DFT results

formula & symmetry & case & functional & V/N [Å^3/atom] & experiment \\
\hline
Zr$_{2}$WNiSi$_{2}$ & P-62m & - & r²SCAN & 16.0 & - \\
RbCrCl$_{3}$ & P3$_{1}$21 & - & r2SCAN+U & 25.3 & - \\
Sm$_{3}$AuO$_{6}$ & P-1 & - & r²SCAN & 14.5 & volume = 14.46 Å³/atom (diffraction) \\
LiNbO3-type MgTiO$_{3}$ & - & - & r²SCAN & 10.2 & MgTiO3 (R-3): volume = 10.25 Å³/atom (diffraction) \\
PdCd$_{4}$ & Im-3m & - & r²SCAN & 24.0 & - \\
KCr$_{3}$S$_{5}$ & C2/m & - & r²SCAN & 19.5 & - \\
AgAl$_{2}$Cl$_{7}$ & Cc & - & r2SCAN+rVV10 & 26.2 & - \\
Rb$_{2}$PdAs$_{2}$ & Cmcm & - & r²SCAN & 32.8 & - \\
AlSb2Se2Br5 & P-1 & - & r2SCAN+D4 & 33.4 & - \\
Cu$_{2}$SiSe$_{3}$ & Cc & - & HSE06 & 21.1 & - \\
Fe$_{2}$GeO$_{5}$ & P-1 & - & r2SCAN+U & 12.1 & - \\
NaCuSiF$_{6}$ & P-31c & - & r²SCAN & 12.1 & - \\
RbLaHf$_{2}$O$_{6}$ & Cmmm & treated as non-magnetic & r2SCAN+rVV10 & 14.0 & - \\
K$_{2}$Na$_{2}$TiS$_{4}$ & P-4 & - & r²SCAN & 26.6 & - \\
maricite-type NaNiPO$_{4}$ & - & - & r²SCAN & 10.4 & - \\
LaTeF & P6$_{3}$/mmc & - & HSE06 & 24.1 & - \\